DFT results

Formula	Symmetry	System	Theory	Result	expt.
Mg6InAl	P4/mmm	-	r²SCAN	bulk modulus B0 46 GPa	-
YZrAl4	F-43m	-	r²SCAN	plasma frequency 2.74 eV; r.m.s. Fermi speed 4.25 ×10⁵ m/s; λ × ρ0 28.0 ×10⁻¹⁶ Ω m²	-
CsTl2Sn2Cl7	Imm2	-	r2SCAN+rVV10	mean atoms-in-molecules (AIM) basin volume for Cs 40.6 Å3; mean atoms-in-molecules (AIM) basin volume for Tl 32.1 Å3; mean atoms-in-molecules (AIM) basin volume for Sn 23.0 Å3; mean atoms-in-molecules (AIM) basin volume for Cl 33.9 Å3	-
BaSr2Ge3S9	P-1	-	r²SCAN	non-SOC r2SCAN band gap 2.72 eV	-
GePS	Pnna	-	r2SCAN+rVV10 shifted to the HSE06 gap	calculated excess of the optical onset over the energy gap 0.20 eV; E_onset (direct absorption, α = 10/μm) 3.23 eV; absorption coefficient at 589 nm from direct transitions 0.00 per μm; ideal solar cell efficiency η (thickness L = 0.5 μm, direct absorption) 8.1 %	-
La7RuBr12	R-3	-	r2SCAN+rVV10	E_f -1.90 eV atom⁻¹	-
Y8PSe4S3	R-3m	-	r²SCAN	DOS at the Fermi level 0.37 per eV per atom	-
Y6Si2TeS3	C2/m	-	r²SCAN	reflectance at a wavelength of 450 nm 31 %; reflectance at a wavelength of 550 nm 31 %; reflectance at a wavelength of 633 nm 34 %; reflectance at a wavelength of 650 nm 35 %	-
YPd2Sb2	P4/nmm	-	r²SCAN	real part ε1 of the complex permittivity for 633 nm light -0.70; absorptive part ε2 of the complex permittivity for 633 nm light 21	-
UZr2F11	Ibam	-	r2SCAN+U	absolute value of the spin moment μS at the U site (SOC included) 2.43 μ_B	-
C18H9BO3	C2/c	-	r2SCAN+rVV10	calculated direct band gap 2.88 eV	-
La3Ni2Sn2	Immm	-	r²SCAN	ε2^inter(0.5 eV) 45; ε2^inter(0.75 eV) 35; ε2^inter(1 eV) 26; ε2^inter(1.25 eV) 23; ε2^inter(1.5 eV) 23; ε2^inter(2 eV) 14	-
NiZnGa4	P4/mcc	-	r²SCAN	ε2^inter(0.5 eV) 90; ε2^inter(0.75 eV) 65; ε2^inter(1 eV) 42; ε2^inter(1.25 eV) 32; ε2^inter(1.5 eV) 36; ε2^inter(2 eV) 30	-
Ag5Au2Ga2	C2/m	-	r²SCAN	volume-specific absorption cross-section σ_abs/V of a small sphere in H₂O (400–700 nm) 25 μm²/μm³; volume-specific absorption cross-section σ_abs/V of a small sphere in H₂O (700–1350 nm) 2.4 μm²/μm³	-
Zr2Zn3Al	Pmm2	-	r²SCAN	DOS at the Fermi level 0.46 per eV per atom	-
CsRb2PuF6	P2_1/c	-	r2SCAN shifted to the HSE06 gap	zero-frequency electronic refractive index 1.46; optical dielectric constant 2.12; index of refraction at 589 nm 1.47; birefringence Δn at long wavelengths 0.010; optical anisotropy Δn (589 nm) 0.011; Abbe number (νd) 68	-
MnTiVSe2S2	Cm	-	r²SCAN	density of states effective mass for electrons 5.3 mₑ; effective conduction band density of states (300 K) 3.1e+20 cm⁻³; energy separation to the next conduction band of the same spin 0.34 eV; mh 3.4 mₑ; m*_DOS,h 6.4 mₑ; valence-band effective DOS at 300 K 4.1e+20 cm⁻³	-
BiIrS	P2_1/c	193Ir Mössbauer spectrum	r²SCAN	Ir Mössbauer isomer shift with respect to iridium metal -0.79 mm/s	-
CaNiAl	Pnma	-	r²SCAN	E_f -0.34 eV atom⁻¹	-
Cs2Pb2BrCl5	Amm2	-	r2SCAN+rVV10	volume 35.6 Å³ per atom	-
Fe3Al	P2/m	-	r²SCAN	E_f -0.14 eV atom⁻¹	Fe3Al (Fm-3m): formation enthalpy = -78 kJ/mol (assessed experimental data)
Cr2O(PO4)	C2/c	-	r2SCAN+U	E_f -2.33 eV atom⁻¹	-
HgBiAs	P3m1	-	r2SCAN+rVV10	5d-projected local density of states at the Fermi level per eV per mercury atom 0.007; 6s-projected local density of states at the Fermi level per eV per bismuth atom 0.033; 6p-projected local density of states at the Fermi level per eV per bismuth atom 0.27; 4s-projected local density of states at the Fermi level per eV per arsenic atom 0.024; 4p-projected local density of states at the Fermi level per eV per arsenic atom 0.32	-
Mn4FeZnN2	P-6m2	-	r²SCAN	distance between the nearest manganese and nitrogen atoms 2.01 Å; distance between the nearest manganese and iron atoms 2.62 Å; distance between the nearest manganese and zinc atoms 2.70 Å	-